BaScCuTe3 (space group P21/m)
functional: r2SCAN
remark: without LO-TO splitting
highest Γ-point phonon frequency: 228 cm-1

LiVF6 (space group C2/m), -2.4% [001] uniaxial strain
functional: r2SCAN
remark: without LO-TO splitting
highest Γ-point phonon frequency: 689 cm-1

HfNi4 (space group I4/m)
functional: rev-vdW-DF2
N(E) within ~0.2 eV of EF: 1.090 states/eV per atom

RhPb2 (space group I4/mcm)
functional: HISS
lowest zone-center optical phonon frequency (negative if imaginary): 67.00 cm-1

chalcopyrite ZnSnP2 (space group I-42d), +1.6% uniaxial strain along [001]
functional: r2SCAN
strain energy per atom: 1.454 meV/atom
applied uniaxial stress (σ > 0 for tension): 1.304 GPa

InGaS3 (space group Cmc21)
functional: r²SCAN+D3(BJ)-ATM
calculated E_gap: 2.29 eV
observed: InGaS3 (P61): band gap 2.73 eV (imaging spectroscopic ellipsometry)

GdAsO4 (space group I41/amd), +3.38% shear strain between [110] and [001]
functional: PET-OMat-S (machine-learned potential)
remark: without LO-TO splitting
highest Γ-point phonon frequency: 828 cm-1
observed: unstrained GdAsO4 (I41/amd): highest zone-centre phonon 887 cm⁻¹ (polarised Raman)

IrNiCu (space group I4mm), at 7.5 GPa
functional: HSE06
V/N: 11.9 Å³ per atom

Cs2RbTlF4 (space group P2/m)
functional: PET-MAD-S 1.6+D3(BJ) (machine-learned potential)
enthalpy of formation: -2.66 eV per atom

NbNiAl (space group F-43m)
functional: TPSS
enthalpy of formation: -0.29 eV per atom

β-molybdenum monoboride, (001) in-plane biaxial strain of -1.6%
functional: PBEsol
remark: without LO-TO splitting
highest Γ-point phonon frequency: 683 cm-1

Pd3Au (space group I4/mmm), at 8 GPa
functional: MS1
N(E) within ~0.2 eV of EF: 1.369 states/eV per atom
avg. Fermi velocity vF: 2.768 10⁵ m/s

LaAgAs (space group P-6m2)
functional: r2SCAN
in-plane ρλ product: 18.57 10⁻¹⁶ Ω m²
ρ0λ along c: 15.57 10⁻¹⁶ Ω m²

SrPdBr6 (space group R-3)
functional: GW (G0W0@HSE06)
calculated minimum direct band gap: 2.925 eV

MoNi (space group Pmma), +2.25% shear deformation between [001] and [100]
functional: PBEsol
lowest zone-center optical phonon frequency (negative if imaginary): 72.31 cm-1

ordered In1.5Ga1.5AsBi2 (space group Pmm2)
functional: r2SCAN
N(E) within ~0.4 eV of EF: 0.094 states/eV per atom

CdPb3Se3Te (space group R3m)
functional: r²SCAN+SOC
V/N: 32.8 Å³ per atom

ordered AuInTe0.5Se1.5 (space group P1)
functional: r2SCAN
static εr: 12.4

Zn3Al (space group I4/mmm)
functional: r2SCAN
remark: without LO-TO splitting
highest Γ-point phonon frequency: 243 cm-1

SrZn2P2 (space group P-3m1)
functional: PBEsol+D3(BJ)
calculated E_gap: 0.75 eV
observed: optical gap 1.7 eV (an indirect gap, at an unstated temperature, from a diffuse-reflectance Tauc plot, on a powder)

GeTi3O8 (space group P2/m)
functional: PBEsol
remark: without LO-TO splitting
highest Γ-point phonon frequency: 799 cm-1

lanthanum yttrium oxide (LaYO3) (space group P3m1), periodic 1/1 multilayer
functional: r2SCAN
frequency of the highest optical mode at Γ in the computed cell: 493.2 cm-1

Nb2AlN (space group P63/mmc)
functional: r2SCAN
ρ_calc: 6.754 g/cm³
mean distance to the closest neighbouring atom: 2.356 Å
a-axis length: 2.986 Å
lattice parameter c: 14.45 Å
avg. NN distance at the Nb site (3 neighbors): 2.196 Å

Sc4NS3 (space group Cmmm)
functional: TM
V/N: 16.0 Å³ per atom

Ba2SiGeO6 (space group P21)
functional: PBEsol
remark: without LO-TO splitting
highest Γ-point phonon frequency: 984 cm-1

GaAl3BAs5 (space group R3m)
functional: HSE06
V/N: 21.1 Å³ per atom

CaLaNS (space group R3m)
functional: PBEsol
calculated minimum direct band gap: 1.810 eV

SrBi2O4 (space group C2/m), using the CaBi2O4 cell parameters
functional: r2SCAN
lowest zone-center optical phonon frequency (negative if imaginary): 64.53 cm-1
relative permittivity εr (electronic contribution, averaged over directions): 4.722
static refractive index n(0) averaged over directions: 2.173

Pt5InP (space group P4/mmm)
functional: PBEsol
remark: without LO-TO splitting
highest Γ-point phonon frequency: 349 cm-1

Ta2WCN2 (space group Cm)
functional: SG4
N(E) within ~0.2 eV of EF: 0.074 states/eV per atom

Mg4Pt3AuGa2 (space group C2), +3% biaxial strain in the (001) plane
functional: r²SCAN+SOC
N(E) within ~0.2 eV of EF: 0.283 states/eV per atom
strain energy per atom: 16.79 meV/atom
⟨σ∥⟩ (tension positive): 4.819 GPa

Ca2SnTe3 (space group P-3m1)
functional: HSE06
calculated minimum direct band gap: 1.779 eV